DFT results

| compound | space group | case | method | remark | result | measured |
|---|---|---|---|---|---|---|
| Ir3Se2Te4 | C2/m, No. 12 | -0.75% uniaxial strain along [100] | r²SCAN | - | density of states within about 0.2 eV of the Fermi energy 0.175 states/eV per atom; strain energy 0.725 meV per atom; uniaxial stress σ (positive in tension) -1.353 GPa | - |
| Pb3Zn2Se2Te3 | Imm2, No. 44 | - | r²SCAN | - | volume per atom 35.4 Å3/atom | - |
| TiPtAl2 | P4/mmm | - | r²SCAN | - | volume per atom 15.2 Å3/atom | - |
| MnNiZn6 | I4/mmm, No. 139 | - | PBEsol | - | density of states within about 0.4 eV of the Fermi energy 0.393 states/eV per atom; maximum local spin moment 2.538 Bohr magnetons | - |
| Mg2AgGaTe3Se | Cm, No. 8 | Cm order with 50% unlike pairs | PET-OMat-S (machine-learned potential) | - | E_form -0.62 eV per atom | - |
| X2-Y2SiO5 | - | +1.5% biaxial strain in the (010) plane, other dimensions held | HSE06 | - | theoretical Eg^dir 6.391 eV | unstrained Y2SiO5 (C2/c): optical gap = 6.69 eV (8 K) |
| AgCd2GaSe4 | Cm, No. 8 | +2% biaxial strain in the (010) plane | SevenNet-0+D3(BJ) (machine-learned potential) | - | strain energy 3.820 meV per atom; mean in-plane stress (negative in compression) 1.168 GPa | - |
| VWAs2 | Pmc2_1, No. 26 | - | PBEsol | without LO-TO splitting | highest optical phonon frequency at Γ 328 cm⁻¹ | - |
| K2TlBr3 | Immm, No. 71 | - | r²SCAN | - | E_form -1.74 eV per atom | - |
| Cd3BeTe4 | R3m, No. 160 | - | SevenNet-l3i5 (machine-learned potential) | - | E_form -0.39 eV per atom | - |
| ScRhPtSn | I-4m2, No. 119 | +3% biaxial strain in the (110) plane | r²SCAN | - | lattice parameter a 4.253 Å; cell parameter along the c axis 7.824 Å; calculated density 10.85 g/cm^3; average distance from each atom to its closest neighbor 2.889 Å; min. Sc–1NN distance 2.889 Å; d_max from Sc to its first coordination shell 3.075 Å | - |
| Ir2Mo2Si3Ge | P4mm, No. 99 | - | BEEF-vdW | - | density of states within about 0.2 eV of the Fermi energy 0.682 states/eV per atom | - |
| antifluorite K2ReCl6 | - | - | PBEsol+SOC | not the ground state | maximum local spin moment 2.192 Bohr magnetons; max. abs. orbital moment on a single atom 0.071 Bohr magnetons | ordered moment = 2.6 μB (for Re, 4.2 K) |
| AuCuS | Cmcm | - | PBEsol | - | theoretical Eg 0.00 eV | - |
| C10H10I4N2Pt | C2/m, No. 12 | - | HSE06+D3(BJ) | - | volume per atom 14.0 Å3/atom | - |
| BiOF | R-3m, No. 166 | at 3 GPa | HSE06 | - | theoretical Eg 4.24 eV | BiOF (P4/nmm) at ambient pressure: band gap = 3.6 eV (approximate value) |
| NiCu5 | Cmmm | at 10 GPa | HSE06 | - | volume per atom 11.0 Å3/atom | - |
| SbAs | Pmma, No. 51 | Pmma order with 33% unlike pairs | r2SCAN+rVV10 | doubtful: it includes the strain energy of another functional's geometry | energy relative to the ordered Imm2 structure 77.49 meV per atom | - |
| MoRu8 | I4/mmm, No. 139 | - | rev-vdW-DF2 | - | density of states within about 0.2 eV of the Fermi energy 1.099 states/eV per atom | - |
| RuPt4NiSi4 | Amm2, No. 38 | - | r²SCAN | - | volume per atom 14.3 Å3/atom | - |
| TaS2 | Pa-3, No. 205 | - | r²SCAN | doubtful: it includes the strain energy of another functional's geometry | relative total energy (P42/mnm phase taken as zero) 285.0 meV per atom | - |
| CSe2 | Cmce, No. 64 | at 2 GPa | rVV10 | - | enthalpy relative to the P42/mnm phase -40.95 meV per atom | - |
| CaLaNi4As4 | P4/mmm | - | HSE12 | - | theoretical Eg 0.00 eV | - |
| C5H13O3P | P21/c | at 2 GPa | LDA | - | electron effective mass 0.79 m0 | - |